SrGa2Te4 (Cccm): calculated and measured properties

Volume. Measurements give 32.54 Å³/atom (diffraction). Calculations give 31.87 Å³/atom with DFT-PBEsol, 33.78 Å³/atom with DFT-r2SCAN, 32.56 Å³/atom with vdW-DF3-opt2, 32.8 Å³/atom with r2SCAN+rVV10, 32.15 Å³/atom with HSEsol, 33.02 Å³/atom with AM05, 30.88 Å³/atom with DFT (LDA), 33.81 Å³/atom with r2SCAN+SOC, 33.63 Å³/atom with DFT-HSE06, 33.75 Å³/atom with MS0, 34.32 Å³/atom with PET-OMat-S (machine-learned potential) and 34.28 Å³/atom with MACE-MPA-0 (machine-learned potential).